Computed values

When AgP2BiSe6 (R-3) is calculated with PET-MAD-S 1.6+D3(BJ) (machine-learned potential), the volume is 25.6 Å^3/atom. Experimentally, it has a volume of 25.30 Å³/atom (293 K, diffraction).